DFT results

- fluorite hafnium oxide: SevenNet-0 (machine-learned potential) (remark: without LO-TO splitting) highest-frequency Γ mode without LO–TO splitting 585 cm^-1 [experiment: HfO2 (monoclinic, P21/c): highest zone-centre phonon = 774 cm⁻¹ (highest Raman-active mode, Raman spectroscopy)]
- BeGeBi2 (R3m): MACE-MPA-0 (machine-learned potential) (remark: without LO-TO splitting) highest-frequency Γ mode without LO–TO splitting 344 cm^-1
- tin monoxide (SnO), two-dimensional crystal: DFT-PBEsol (remark: doubtful: it relaxed to a cell whose proportions differ from the given one's by over 8%; without LO-TO splitting) highest-frequency Γ mode without LO–TO splitting 593 cm^-1
- Mg4SeTe3 (P-4m2), -0.75% biaxial strain in the (100) plane: MACE-MPA-0 (machine-learned potential) (remark: without LO-TO splitting) highest-frequency Γ mode without LO–TO splitting 275 cm^-1
- Fe2MnSi (Fm-3m): DFT-PBEsol (remark: without LO-TO splitting) highest-frequency Γ mode without LO–TO splitting 353 cm^-1
- Pb3SiGe4 (P-43m): DFT (LDA) (remark: without LO-TO splitting) highest-frequency Γ mode without LO–TO splitting 330 cm^-1
- α-sodium aluminate: DFT-PBE (remark: without LO-TO splitting) highest-frequency Γ mode without LO–TO splitting 651 cm^-1
- Ti3MoSi4 (Pmmm): PET-MAD-S 1.6 (machine-learned potential) (remark: without LO-TO splitting) highest-frequency Γ mode without LO–TO splitting 422 cm^-1
- monoclinic AlGaO3, +1.2% biaxial strain in the (010) plane: MACE-MPA-0+D3(BJ) (machine-learned potential) (remark: without LO-TO splitting) highest-frequency Γ mode without LO–TO splitting 755 cm^-1
- K4HI3 (P4/mmm): DFT-PBEsol (remark: without LO-TO splitting) highest-frequency Γ mode without LO–TO splitting 495 cm^-1
- Hf2BiNaO6 (Fm-3m): SevenNet-l3i5 (machine-learned potential) (remark: without LO-TO splitting) highest-frequency Γ mode without LO–TO splitting 878 cm^-1
- HfZn2SiO6 (P21/c): SevenNet-0 (machine-learned potential) (remark: without LO-TO splitting) highest-frequency Γ mode without LO–TO splitting 782 cm^-1
- HfCoBaO4 (I4mm): PET-OMat-S (machine-learned potential) (remark: without LO-TO splitting) highest-frequency Γ mode without LO–TO splitting 590 cm^-1
- B2AsSb (P3m1), -0.8% biaxial strain in the (0001) plane: DFT-PBE (remark: without LO-TO splitting) highest-frequency Γ mode without LO–TO splitting 658 cm^-1
- LaMg7 (P4/mmm), -2% biaxial strain in the (001) plane: DFT-PBEsol (remark: without LO-TO splitting) highest-frequency Γ mode without LO–TO splitting 244 cm^-1
- HfSiC2 (P3m1): PET-OMat-S (machine-learned potential) (remark: without LO-TO splitting) highest-frequency Γ mode without LO–TO splitting 842 cm^-1
- rutile tin dioxide (P42/mnm), +1% biaxial strain in the (001) plane: DFT-PBE (remark: without LO-TO splitting) highest-frequency Γ mode without LO–TO splitting 690 cm^-1 [experiment: unstrained SnO2 (P42/mnm): highest zone-centre phonon = 781 cm⁻¹ (Raman)]
- AlGaInSb3 (P3m1): PET-MAD-S 1.6 (machine-learned potential) (remark: without LO-TO splitting) highest-frequency Γ mode without LO–TO splitting 313 cm^-1
- Ni3RuGeSi3 (Pm): PET-OMat-S (machine-learned potential) (remark: without LO-TO splitting) highest-frequency Γ mode without LO–TO splitting 436 cm^-1
- Al2NP (R3m), +1.12% shear strain between [0001] and [1-100]: PBE+D3(BJ) (remark: without LO-TO splitting) highest-frequency Γ mode without LO–TO splitting 646 cm^-1
- In5PAs2Sb2 (Imm2): SevenNet-l3i5 (machine-learned potential) (remark: without LO-TO splitting) highest-frequency Γ mode without LO–TO splitting 295 cm^-1
- Al3LiGd (I4mm): MACE-MPA-0 (machine-learned potential) (remark: without LO-TO splitting) highest-frequency Γ mode without LO–TO splitting 530 cm^-1
- YNaAsBr (P4/mmm), -3% biaxial strain in the (001) plane: CHGNet 0.3.0 (machine-learned potential) (remark: without LO-TO splitting) highest-frequency Γ mode without LO–TO splitting 174 cm^-1
- InCu2LaO4 (C2/m), -2% biaxial strain in the (001) plane: SevenNet-0 (machine-learned potential) (remark: without LO-TO splitting) highest-frequency Γ mode without LO–TO splitting 674 cm^-1
- Ge7Si (P3m1): GFN1-xTB (tight binding) (remark: without LO-TO splitting) highest-frequency Γ mode without LO–TO splitting 316 cm^-1
- EuPbSeTe (R3m): SevenNet-0 (machine-learned potential) (remark: without LO-TO splitting) highest-frequency Γ mode without LO–TO splitting 126 cm^-1
- TiIrSi2 (Pmn21): PET-OMat-S (machine-learned potential) (remark: without LO-TO splitting) highest-frequency Γ mode without LO–TO splitting 406 cm^-1
- ReW3 (P2/m): DFT-PBE (remark: without LO-TO splitting) highest-frequency Γ mode without LO–TO splitting 209 cm^-1
- YSn2 (Fd-3m): DFT-r2SCAN (remark: without LO-TO splitting) highest-frequency Γ mode without LO–TO splitting 175 cm^-1
- NiAs-type aluminum phosphide, +1% biaxial strain in the (0001) plane: DFT-PBE (remark: without LO-TO splitting) highest-frequency Γ mode without LO–TO splitting 443 cm^-1
- bismuth oxyfluoride (BiOF) (R-3m), -3.6% biaxial strain in the (0001) plane, other dimensions held: DFT-PBEsol (remark: without LO-TO splitting) highest-frequency Γ mode without LO–TO splitting 475 cm^-1
- NbZrSi2 (Pmmm), at 10 GPa: PET-OMAD-S (machine-learned potential) (remark: without LO-TO splitting) highest-frequency Γ mode without LO–TO splitting 427 cm^-1